First-principles data

SnSiC2 (P-4m2) by DFT-PBE => highest zone-centre vibration of the computed cell 697.1 cm⁻¹, energy of mixing from SiC and SnC in the F-43m structure 110.2 meV/atom
FeCo2Ni2 (I4/mmm) by MEAM (force field) (remark: without LO-TO splitting) => highest zone-center phonon 418 cm⁻¹
Sr2PbO4-type Cd2SnO4 by HSE06@PBE => calculated smallest direct gap 2.033 eV
In3GaSe4 (P21/m) by PBEsol+D3 (remark: doubtful: it includes the strain energy of another functional's geometry) => formation energy -0.50 eV per atom
Mo4S6SeTe (P3m1), neutral vacant S site (VS) (site 2 of 6), 36-atom host supercell, chemical potentials taken from the elemental phases by MACE-MPA-0+D3(BJ) (machine-learned potential) => formation energy 3.11 eV
β-Si3N4(0001) surface (P6_3/m), slab thickness = 7.3 Å by MACE-MPA-0 (machine-learned potential) => surface energy 2.74 J/m²; vs observed: Si3N4 (phase not stated): mean surface energy = 1.8 J/m² (clean powder)
Y2O3 (R-3c), neutral H interstitial (H_i), 30-atom supercell, Y-rich conditions by DFT-r2SCAN => formation energy 2.36 eV
In2NP (P3m1), (11-20) surface, 3.9 Å film by PET-MAD-S 1.6 (machine-learned potential) => surface energy 0.48 J/m²
Ta2O5 (Cmmm), N-for-O substitution (NO) (site 3 of 3), sublattice concentration 1/20 by DFT-PBE (remark: doubtful) => calculated widest gap near the Fermi level 1.168 eV; vs observed: undoped Ta2O5 (phase not stated): band gap = 4.0 eV (approximate)
BiSbSeTe2 (P-1), neutral Se antisite on the Bi site (SeBi), 30-atom host supercell, chemical potentials taken from the elemental phases by MACE-MPA-0+D3(BJ) (machine-learned potential) => formation energy 1.29 eV
Fe2NiSi (F-43m) by DFT-PBEsol => volume 10.8 Å³ per atom
2H-WSe2 (P63/mmc), neutral O interstitial, 24-atom cell, W-rich by PBE+D3(BJ) => formation energy -0.06 eV
Al2CS(11-20) surface (R3m), slab thickness = 6.9 Å by PBE+D2 => electron affinity 3.71 eV
GeSi5N8 (I-4), neutral vacant Si site (VSi) (site 2 of 2), periodic cell with 28 atoms by DFT-r2SCAN (remark: doubtful) => largest spin moment on one atom 0.513 μB
HfZrO4(100) surface (P2_1), slab thickness = 15.3 Å by WC => ionization energy 7.10 eV
Sn4Bi2Se7 (C2/m) by DFT-r2SCAN (remark: doubtful: the average over energy may be far from the value at the Fermi level itself, and can even change the other way) => density of states within about 0.4 eV of the Fermi level 0.123 states/eV per atom
Cd2SnGeO6 (R3) by DFT-PBE => lattice constant a 5.388 Å, lattice constant c 15.19 Å
FeB-type HfSi(100) surface, slab thickness = 17.0 Å by DFT-PBE => density of states within about 0.2 eV of the Fermi level 0.435 states/eV per atom
fcc Cu(001) surface, slab thickness = 7.1 Å by MACE-MPA-0 (machine-learned potential) => surface energy 1.41 J/m²; vs observed: Cu (Fm-3m): mean surface energy = 1.72 J/m² (at melting point)
TiSnS4 (P2/m) by DFT (LDA) => density of states within about 0.2 eV of the Fermi level 0.190 states/eV per atom
CuGaS2 (P3m1) by SevenNet-0 (machine-learned potential) (remark: without LO-TO splitting) => highest zone-center phonon 372 cm⁻¹; vs observed: CuGaS2 (chalcopyrite, I-42d): highest zone-centre phonon = 372 cm⁻¹ (Raman spectroscopy)
Hg2PBr (R3m), sheet, 3 layers by DFT (LDA) => density of states within about 0.2 eV of the Fermi level 0.127 states/eV per atom
Ni2Cu(100) surface (I4/mmm), slab thickness = 4.9 Å by EAM (force field) => surface energy 3.02 J/m²
CoAgAs4 (R-3m) by DFT-PBEsol => density of states within about 0.4 eV of the Fermi level 0.449 states/eV per atom